1. ordered BaSe0.5Te0.5 in Pmmn, (0 1 0) face, 6.8 Å film: HSE06 theoretical smallest direct gap 2.622 eV
2. WSi2C3 in Imm2, (0 1 0) face, 14.3 Å film: HSE06 density of states within about 0.2 eV of the Fermi energy 0.174 states/eV per atom
3. CsLiTeCl6 in P312: PBEsol direction-averaged optical dielectric constant 3.087, mean long-wavelength refractive index 1.757, signed birefringence (nε − nω) -0.129
4. SrZnO2 in Pnma, (1 0 0) face, 8.7 Å film: r2SCAN (remark: doubtful: the cells may differ in a second way, such as a distortion that only some of them made, so their differences needn't come from the stated change) theoretical electronic band gap 1.64 eV [expt.: SrZnO2 (Pnma): band gap = 3.95 eV (nanostructure, optical absorption edge)]
5. CoCr2Se4 in C2/m, (0 0 1) face, 16.3 Å film: HSE06 density of states within about 0.2 eV of the Fermi energy 0.207 states/eV per atom, electron spin polarization in an energy window around EF 95.29 %, maximum spin magnetic moment on a single atom 3.279 Bohr magnetons
6. Pd3Te4 in C2/m, neutral Pd vacancy (8-fold site), 28-atom cell, Pd-rich: HSE06 (remark: doubtful: it includes the strain energy of another functional's geometry) E_f 0.97 eV
7. ZrSnSe4 in Cmc21: PET-MAD-S 1.6+D3(BJ) (machine-learned potential) arithmetic mean of the Voigt and Reuss shear moduli 16.64 GPa, Hill-averaged Young's modulus 40.47 GPa, ν (Hill average) 0.216
8. CoNiCu2 in P3m1: r2SCAN cell volume per atom 11.1 Å³ per atom
9. beta-Sn3N4 in P63/m: MACE-MPA-0 (machine-learned potential) arithmetic mean of the Voigt and Reuss shear moduli 36.55 GPa, Hill-averaged Young's modulus 100.2 GPa, elastic constant C11 178.1 GPa, elastic constant C12 103.4 GPa, elastic constant C13 93.10 GPa, elastic constant C33 223.8 GPa [expt.: Sn3N4 (γ, spinel, Fd-3m): shear modulus = 64 GPa (nanoindentation)]
10. Pd3Sn in I4/mmm, (100) surface, 4.1 Å film: r2SCAN theoretical electronic band gap 0.00 eV
11. Ti2NiAs in P21/m, (0 1 0) face, 7.1 Å film: HSE06 work function Φ 3.62 eV
12. Sb2STe2, neutral vacant S site (3-fold site) in a sheet, 40-atom cell: r2SCAN (remark: doubtful: the cells may differ in a second way, such as a distortion that only some of them made, so their differences needn't come from the stated change) ionization potential 5.31 eV